alpha-lithium metaaluminate by an optimally tuned hybrid → calculated electronic band gap 10.28 eV
Pt3Si [Immm] by DFT-r2SCAN → average volume per atom 16.1 Å³/atom
PtAlGeIrTe2 [P2_1/c] by r²SCAN+D4 → crystal density 10.07 g cm⁻³, ΔE vs. competing phases 77 meV atom⁻¹
AlCdSbSe [R3m], interstitial hydrogen by r²SCAN, against HSE06's band edges → EC − ED 0.30 eV, energy of the defect's acceptor level (E_VBM = 0) 0.93 eV, distance of the deepest charge transition level from the closer band edge 0.30 eV, H⁺ interstitial formation energy at the valence band edge 1.04 eV
MnAl2O5 [Cmcm], (001) surface by DFT-r2SCAN → surface energy γ 1.33 J/m2
Al2FeReTa2 [Cmcm] by DFT-r2SCAN → spin polarization of the current (negative for minority spin) -3 %, lowest Drude plasma frequency in any crystal direction 2.56 eV, free-carrier plasma frequency along the direction where it is highest 3.74 eV, product of bulk resistivity and electron mean free path 17.1 10⁻¹⁶ Ω m², resistivity–mean free path product along the most favorable axis 12.3 10⁻¹⁶ Ω m², (ρλ)_max (worst axis) 22.4 10⁻¹⁶ Ω m²
MoNbAlO6 [Cmmm] by r²SCAN+rVV10 → magnetic moment per atom 0.00 Bohr magnetons per atom
BeTiC [P6_3/mmc], (10-14) surface plane by DFT-r2SCAN → surface energy γ 2.73 J/m2
Mo4BaNa3O12 [Im-3] by DFT-r2SCAN (remark: the magnetic order is undecided) → largest local moment 0.10 μ_B, magnetization 0.04 T, abs(P(EF)) 8 %, lowest energy among non-FM spin configurations, referenced to FM 3 meV per magnetic atom
cadmium silicon diphosphide [I-42d] by NEVPT2 → Co²⁺ ⁴T_1(F) absorption band energy 0.92 eV, Co²⁺ ⁴T_1(P) band position 2.40 eV
alpha-AgSbS2 [C2/c] by r²SCAN+rVV10 → average volume per atom 23.2 Å³/atom [experiment: volume = 23.17 Å³/atom (diffraction)]
RbBa2Sr2Ca2H5S4 [Ccce] by DFT-r2SCAN → average volume per atom 23.3 Å³/atom
CaSrKNF2 [P2_1/m] by derived from HSE06, and from the study of doping limits (r²SCAN, against HSE06's band edges) → energy difference between the n-type and p-type doping limits 0.66 eV
NaZn13-type Cu13La by DFT-r2SCAN → magnetic moment per atom 0.00 Bohr magnetons per atom
ScAuS2 [R-3m] by DFT-r2SCAN → E_form -1.40 eV/atom
Hf2PbGeO8 [I-42m] by an optimally tuned hybrid (PBE-based) → tuned short-range exact-exchange admixture 22.8 %, Wannier function spread (tuning orbital) 1.12 Å²